When rhombohedral CeIr$_3$ (R$\bar{3}$m) is calculated with SCAN, the volume is 17.1 Å³ per atom. When CeIr3 (R-3m) is measured, the volume is 17.65 Å³/atom (diffraction).
We ran PET-OMat-S (machine-learned potential) on BP (P63/mmc) and found that its volume is 10.4 Å³ per atom. When BP (F-43m) is measured, the volume is 11.77 Å³/atom (diffraction).
When cubic Nb$_6$CoCu (Pm$\bar{3}$) (-1.6% uniaxial strain along [001]) is calculated with SevenNet-l3i5 (machine-learned potential), the volume is 16.7 Å³ per atom.
We ran MACE-MPA-0 (machine-learned potential) on monoclinic Sn$_5$ZnO$_6$ (Cm) and found that its volume is 19.5 Å³ per atom.
When L10 AuCu (P4/mmm) is calculated with EAM (force field), the volume is 14.4 Å³ per atom. Experiment gives it a volume of 14.39 Å³/atom (diffraction).
We ran PET-OMat-S (machine-learned potential) on bcc Fe (Im$\bar{3}$m) (-1% biaxial strain in the (001) plane) and found that its volume is 11.3 Å³ per atom. In experiments on unstrained Fe (Im-3m), the volume is 11.84 Å³/atom (diffraction).
We ran EAM (force field) on trigonal CoPdCu (P$\bar{3}$m1) (+1.5% biaxial strain in the (0001) plane) and found that its volume is 13.1 Å³ per atom.
We ran SevenNet-0 (machine-learned potential) on rhombohedral InGa$_2$AlO$_6$ (R3) (+2% biaxial strain in the (0001) plane) and found that its volume is 10.7 Å³ per atom.
When monoclinic MgSiO$_3$ (C2/m) (+0.75% uniaxial strain along [010]) is calculated with SevenNet-0 (machine-learned potential), the volume is 10.4 Å³ per atom. When unstrained MgSiO3 (Pbca) is measured, the volume is 10.42 Å³/atom (diffraction).
We ran rigid-ion Morse (force field) on cubic perovskite BaGeO$_3$ and found that its volume is 12.0 Å³ per atom.
We ran PET-OMAD-S+D3(BJ) (machine-learned potential) on cubic Ba$_2$ZrTiO$_6$ (Fm$\bar{3}$m) (+1.5% biaxial strain in the (001) plane) and found that its volume is 13.5 Å³ per atom.
When orthorhombic Sb$_2$TiScO$_6$ (Pmm2) is calculated with DFT-PBE, the volume is 14.1 Å³ per atom.
When rhombohedral CdZnSSe (R3m) is calculated with Stillinger-Weber (force field), the volume is 23.6 Å³ per atom.
We ran PET-OMat-S (machine-learned potential) on hexagonal LaMn$_2$Li$_3$ (P6/mmm) (+2.4% uniaxial strain along [1-100]) and found that its volume is 20.1 Å³ per atom.
We ran rev-vdW-DF2 on orthorhombic MnFeSeTe (Pmm2) and found that its volume is 19.8 Å³ per atom.
When CsCl-type RhAl is calculated with PET-OMat-S (machine-learned potential), the volume is 13.5 Å³ per atom.
We ran PET-OMAD-S (machine-learned potential) on BaSrHf2O6 (P4/mmm, no. 123) (+2% (001) biaxial strain) and found that its volume is 14.5 Å³ per atom.
When tetragonal GeBiSbS$_4$ (I$\bar{4}$m2) is calculated with PET-OMat-S (machine-learned potential), the volume is 24.5 Å³ per atom.
When corundum-type In2O3 (R-3c) is calculated with DFT-PBEsol, the volume is 12.8 Å³ per atom. As measured, it has a volume of 12.61 Å³/atom (diffraction).
When orthorhombic MgZnSiO$_4$ (Imma) is calculated with DFT-PBEsol, the volume is 9.6 Å³ per atom.
We ran DFT-PBE on Mg2Sn2As3 (R3m) (-2% biaxial strain in the (10-10) plane) and found that its volume is 23.4 Å³ per atom.
When Cu2Cd3P10 (R3m) (+0.5% uniaxial strain along [1-100]) is calculated with DFT-PBEsol, the volume is 18.9 Å³ per atom.
When tetragonal Nb$_2$S$_5$ (I4/mmm) is calculated with DFT (LDA), the volume is 33.2 Å³ per atom.
We ran DFT-PBEsol on tetragonal PtCu$_3$Al$_4$ (P4/mmm) (+3% biaxial strain in the (001) plane) and found that its volume is 13.8 Å³ per atom.
We ran MEAM (force field) on tetragonal Mn$_2$FeNi (P4/mmm) (-0.75% biaxial strain in the (100) plane) and found that its volume is 11.9 Å³ per atom.
When trigonal ordered Ge$_{0.875}$Si$_{0.125}$ (P3m1) is calculated with PET-OMAD-S (machine-learned potential), the volume is 22.4 Å³ per atom.
When w-BN (P63mc) is calculated with MS2, the volume is 5.8 Å³ per atom. In the lab, BN (F-43m) shows a volume of 5.91 Å³/atom (diffraction).
We ran EAM (force field) on Cr3Si-type Mo$_3$Pt (-1.6% uniaxial strain along [111]) and found that its volume is 16.0 Å³ per atom. Measurements on unstrained Mo3Pt (Pm-3n) find a volume of 15.50 Å³/atom (diffraction).
When trigonal PdCuSn$_2$ (P$\bar{3}$m1) is calculated with DFT-PBEsol, the volume is 19.0 Å³ per atom.
When trigonal Al$_2$NP (P3m1) (-2% biaxial strain in the (0001) plane) is calculated with PBEsol+D3(BJ), the volume is 14.3 Å³ per atom.
We ran DFT-PBE on cubic CoRu$_3$Si$_8$ (Pm$\bar{3}$m) and found that its volume is 14.6 Å³ per atom.
We ran DFT-PBEsol on orthorhombic Ba$_2$CaZr$_3$O$_9$ (Cmmm) and found that its volume is 14.3 Å³ per atom.